Sc2S2Te (P-3m1) / PBEsol / mean electron effective mass: 0.81 electron masses
Au3Ag2 (C2/m), under 2 GPa / EAM (force field) (remark: without LO-TO splitting) / highest zone-center phonon frequency: 158 cm⁻¹
CrNi5 (P-62m) / LDA (VWN) / density of states within about 0.2 eV of the Fermi level: 1.618 states/eV per atom / largest spin moment on one atom: 0.000 μB
MgAlInSe4 (Imma) / PET-OMAD-S (machine-learned potential) / volume: 23.8 Å³ per atom
ScCdGa (P-6m2), fixed ScAgGa cell / HSE06 / calculated band gap: 0.00 eV
HfTeSe (C2/m), under 2 GPa / r²SCAN+D3(BJ) / longest distance from Te to its first shell of neighbours: 2.870 Å / change in volume: -5.931 %
Mg4SSe2Te (R3m) / PBEsol / hole mass (harmonic mean over directions): 0.471 m_e / shear modulus (Hill average): 14.45 GPa / Young's modulus (Hill average): 39.20 GPa / elastic constant C11: 70.10 GPa / elastic constant C12: 35.21 GPa
MoNi2Si2 (P4/mbm) / PET-OMat-S (machine-learned potential) / volume: 12.1 Å³ per atom
Ba2As (I4/mmm), (100) in-plane biaxial strain of +3% / LDA / calculated band gap: 0.00 eV
Cs2SnCl5I (I4mm) / PBEsol+D3 / mean electron effective mass: 0.43 electron masses
VS2 (vanadium(IV) sulfide) (P63/mmc) / LDA / largest spin moment on one atom: 0.000 μB
Ni2CuSn (I-4m2) / BLYP / volume: 14.4 Å³ per atom [measured: Ni2CuSn (Fm-3m): volume 13.05 Å³/atom (diffraction)]
Cs3AuCl2 (I4/mmm) / r²SCAN+rVV10 / hole mass (harmonic mean over directions): 0.709 m_e
Nb2MoAu (P4/mmm) / TPSS / volume: 17.3 Å³ per atom
Nd2PtCu (Amm2) / PET-OMat-S (machine-learned potential) / bulk modulus: 72 GPa
TiGe3O8 (C2/m) / r2SCAN / density: 5.679 g/cm³ / mean distance to the nearest neighbour: 1.888 Å / lattice constant a: 8.905 Å / lattice constant b: 5.801 Å / lattice constant c: 4.458 Å / β of the conventional cell: 90.23 °
RbLi2F3 (Immm) / DD-r²SCANH+SOC / calculated band gap: 13.19 eV
BiGaF6 (R-3) / HSE06 (remark: without LO-TO splitting) / highest zone-center phonon frequency: 604 cm⁻¹
Cd2STe (Pmn21) / HSE06 (remark: without LO-TO splitting) / highest zone-center phonon frequency: 267 cm⁻¹
α-ditantalum carbide (P-3m1), +2.4% shear deformation between [11-20] and [1-100] / r2SCAN (remark: without LO-TO splitting) / highest zone-center phonon frequency: 673 cm⁻¹
TiSe2Br2 (C2/m) / rVV10 (remark: without LO-TO splitting) / highest zone-center phonon frequency: 317 cm⁻¹
LaScP (I4/mmm) / PBEsol / density of states within about 0.2 eV of the Fermi level: 1.335 states/eV per atom / shear modulus (Hill average): 30.33 GPa / Young's modulus (Hill average): 80.16 GPa / elastic constant C11: 113.9 GPa / elastic constant C12: 49.80 GPa / elastic constant C13: 55.99 GPa
NbIn3 (I4/mmm) / BEEF-vdW / volume: 21.6 Å³ per atom
In3Al2P4Sb (R3m) / r²SCAN+rVV10 / calculated band gap: 0.82 eV
CaRuGa2 (P4/mmm) / SCAN / density of states within about 0.2 eV of the Fermi level: 0.319 states/eV per atom / mean Fermi velocity: 5.273 10⁵ m/s
InSnBi (F-43m) / PBEsol / lowest optical phonon at the zone centre (negative if imaginary): 69.54 cm⁻¹
MgCdO2 (R-3m), +1% biaxial strain in the (0001) plane / DD-PBE0 / calculated smallest direct gap: 3.681 eV
Ta3Ru (Pm-3n) / LDA / volume: 16.3 Å³ per atom
h-MgO (P63/mmc), -0.75% biaxial strain in the (11-20) plane / TPSSh / calculated band gap: 4.38 eV [measured: unstrained MgO (Fm-3m): band gap 7.6 eV]
rock salt indium monoarsenide (Fm-3m), (001) in-plane biaxial strain of -1% / r2SCAN / volume: 22.6 Å³ per atom [measured: unstrained InAs (F-43m): volume 27.79 Å³/atom (diffraction)]
Sr4Sn2TeSe5 (C2/m) / HSE06 / volume: 31.1 Å³ per atom
Hg5SSeTe3 (R3m) / PET-MAD-S 1.6 (machine-learned potential) / volume: 32.5 Å³ per atom